Computed values

Cs6Au3Hg in #11
functional: r2SCAN
second-largest principal plasma energy ħω_p as a fraction of the largest: 0.70
solar absorptivity of a planar surface: 71 %
visible light transmittance of a film 10 nm thick: 81 %
plasmonic FOM (−Re ε/Im ε) at 633 nm: 0.00
power reflection coefficient at 633 nm: 17 %
reflectance contrast between polarisations at 633 nm: 13 points

CdGaSbS in Pmn21, temperature: 300, bands: hse06, carriers: holes, doping: 19
functional: AMSET without the carriers' screening of phonons (r²SCAN's bands fitted to HSE06's, with spin-orbit coupling)
S (AMSET, p = 10¹⁹ cm⁻³, T = 300 K): 253 μV/K

Cu3VSe2S2 in Cmm2
functional: r2SCAN
total magnetic moment per atom: 0.00 Bohr magnetons per atom

La2Ni3ZnSi4 in #115, spin-orbit: if heavy
functional: r²SCAN with the coupling to phonons
γ (r2SCAN, with SOC correction if any): 14.92 mJ/(mol K²)

Sc2SiTe in #141, temperature: 300, mass of: Te, mass: 28.1
functional: Boltzmann equation in the hybrid HSE06, with Te's mass set to 28.1
mean frequency-normalised phonon broadening at 300 K from HSE06 Boltzmann transport with one element's atomic mass artificially changed: 1.04 %
coherence fraction κC/κL at 300 K (HSE06 phonon BTE, one element's mass changed): 1.96 %
HSE06-BTE ratio of four-phonon to total scattering for heat-conducting modes at T = 300 K, with the mass of one atomic species altered: 10.9 %
Λ50% of κL accumulation (300 K, BTE, HSE06, one element's mass changed): 26.6 nm

BaZn2(BO3)2 in #19
functional: r2SCAN
average volume per atom: 12.6 Å^3/atom
lab value: volume = 12.63 Å³/atom (diffraction)

HoTaC2 in #166, wavelength: 633, thickness: 10
functional: PBEsol, for the best-conducting or the mean polarisation
remark: above a zero of ε1 at 0.98 eV that is too damped to count
lowest plasmon excitation energy (polarization-averaged or polarized along the best-conducting direction): 19.82 eV

GdZnIn2 in C2/m, gap: HSE06, wavelength: 248, period: 100, width: 30, height: 150
functional: r²SCAN, with independent particles
film RI at 248 nm: 1.12
film k at 248 nm: 2.73